First-principles data

Task: estimate the DFT (LDA) result for a sheet of Re2S3Se (P-1) (1 layer).
Answer: ionization potential 6.0 eV

Q: What does DFT-r2SCAN give for a thin (010)-oriented layer of CaInBr3 (about 14 Å thick, with Li for the outermost In)?
A: The ionization potential is 6.3 eV.

Q: What does DFT-HSE06 give for zincite (ZnO)?
A: The volume is 12 Å³ per atom.
In the lab, it shows a volume of 11.90 Å³/atom (298 K, diffraction).

Q: What does DFT-HSE06 give for Cs2Cu2Cd2SeS3 (Cm) (remark: doubtful: the cell and its end members may not have kept one structure)?
A: The mixing energy relative to CsCuCdSe2 and CsCuCdS2 in the Cmme structure is 1.497 meV per atom.

Task: estimate the DFT-PBEsol result for a (001)-oriented Au4Si surface (C2221) (7.8 Å film).
Answer: vacuum work function 5.0 eV

Q: What does DFT-r2SCAN give for a neutral Ga vacancy (site 1 of 3) in In5Ga3Se5S3 (P3m1) (48-atom cell, from the pure elements) (remark: doubtful: it includes the strain energy of another functional's geometry)?
A: The formation enthalpy is 2.4 eV.

Task: estimate the DFT-r2SCAN result for a (110)-oriented Ti6C3O2 surface (C2/m) (4.3 Å film).
Answer: density of states within about 0.2 eV of the Fermi energy 0.679 states/eV per atom

Q: What does DFT-HSE06 give for a substitutional manganese impurity at the cobalt site (Mn(Co)) (site 1 of 2) in Co3NiSi8 (P4/mmm) (1 in 12)?
A: The substitutional energy is 3.0 eV.

Q: What does rSCAN give for Ba2Cu3VS6 (C2/c)?
A: The computed largest E_g near the Fermi energy is 0.781 eV and the computed E_gap (HOMO-LUMO) is 0.781 eV.

Q: What does optB88-vdW give for TiAlN2 (I-42d)?
A: The density of states within about 0.4 eV of the Fermi energy is 0.560 states/eV per atom.

Q: What does DFT-PBEsol give for MnRhCoSi (F-43m) (remark: without LO-TO splitting)?
A: The maximum zone-center phonon frequency (no LO-TO splitting) is 287 cm^-1.

Q: What does DFT-HSE06 give for a (100)-oriented FeCoHfSi2 surface (I-4m2) (5.6 Å film)?
A: The vacuum work function is 4.7 eV.

Task: estimate the DFT-HSE06 result for a neutral mercury-on-zinc antisite (Hg(Zn)) (next to 4 Te) in HgZnSeTe (P3m1) (32-atom cell).
Answer: computed E_gap (HOMO-LUMO) 0.160 eV

Q: What does PET-MAD-S 1.6 (machine-learned potential) give for Ta7Mo (Cmmm)?
A: The bulk elastic modulus is 147 GPa.

Q: What does DFT-PBEsol give for a substitutional vanadium impurity at the molybdenum site in IrMoO5 (Amm2) (1 in 4) (remark: doubtful: the average over energy may be far from the value at the Fermi level itself, and can even change the other way)?
A: The density of states within about 0.4 eV of the Fermi energy is 0.278 states/eV per atom.

Q: What does DFT-HSE06 give for a (0001)-oriented ZrCu3 surface (P63/mmc) (6.3 Å film)?
A: The vacuum work function is 4.1 eV.

Q: What does DFT-r2SCAN give for a substitutional gold impurity at the zinc site (Au(Zn)) (next to 4 Sc, 3 Zn and 4 Zr) in Sc2Zr3Zn2 (R3m) (1 in 8)?
A: The substitutional energy is -0.8 eV.

Q: What does DFT-r2SCAN give for Er substituting for Hf in HfO2 (P42/nmc) (1 in 8)?
A: The substitutional energy is 2.3 eV.

Task: estimate the DFT-PBEsol result for Sc17TiC12 (C2).
Answer: density of states within about 0.4 eV of the Fermi energy 0.667 states/eV per atom

Task: estimate the r²SCAN+SOC result for a neutral vacancy on the lanthanum sublattice (V(La)) (site 3 of 4) in La10Sn4O3 (I4/mmm) (34-atom cell, from the pure elements) (remark: doubtful: it includes the strain energy of another functional's geometry).
Answer: formation enthalpy 2.5 eV

Task: estimate the DFT-r2SCAN result for a (001)-oriented Ta3Ga2N surface (P4132) (7.0 Å film).
Answer: vacuum work function 4.0 eV

Q: What does DFT-PBEsol give for In3Ga9Al12Ge2As22 (Cm) (far pair)?
A: The computed largest E_g near the Fermi energy is 0.410 eV and the computed E_gap (HOMO-LUMO) is 0.000 eV.

Q: What does HSE03 give for a (110)-oriented Fe2IrAl3 surface (P4/mmm) (8.2 Å film)?
A: The net spin moment is 0.9 μ_B/atom.

Q: What does HSEsol give for a freestanding sheet of Sn2PtSe6 (R-3) (2 layers)?
A: The electron band mass is 0.66 mₑ.